Computed values

1. Au (space group #225): r2SCAN+rVV10 cell volume per atom 17.2 Å^3/atom; vs measured: volume 16.96 Å³/atom (diffraction)
2. BaSnS2 (space group P21/c): BEEF-vdW cell volume per atom 31.0 Å^3/atom; vs measured: volume 28.57 Å³/atom (diffraction)
3. Ga2SrS4 (space group #70): MS2 cell volume per atom 23.6 Å^3/atom
4. sphalerite-type CuF: r2SCANh cell volume per atom 13.7 Å^3/atom
5. LBO (LiB3O5) (space group Pna21): AM05 cell volume per atom 9.1 Å^3/atom; vs measured: volume 8.90 Å³/atom (293 K, diffraction)
6. Laves phase Bi2Cs (space group #227): AM05 cell volume per atom 37.5 Å^3/atom
7. orthorhombic TiYO3: r2SCAN+U, at 300 K with vibrations cell volume per atom 11.8 Å^3/atom; vs measured: volume 11.55 Å³/atom (293 K, diffraction)
8. Al20V2La (space group #227): HSEsol cell volume per atom 16.4 Å^3/atom; vs measured: volume 16.99 Å³/atom (diffraction)
9. 1T-VCl2: r2SCAN cell volume per atom 22.4 Å^3/atom
10. K3Cr2P3S12 (space group P21/c): PBE (remark: it relaxed far from the starting structure) cell volume per atom 29.0 Å^3/atom; vs measured: volume 26.15 Å³/atom (diffraction)
11. CaCl2-type CaBr2 (space group #58): AM05 cell volume per atom 33.2 Å^3/atom; vs measured: volume 32.74 Å³/atom (diffraction)
12. CoP3 (space group #204): vdW-DF2 cell volume per atom 15.8 Å^3/atom; vs measured: volume 14.33 Å³/atom (diffraction)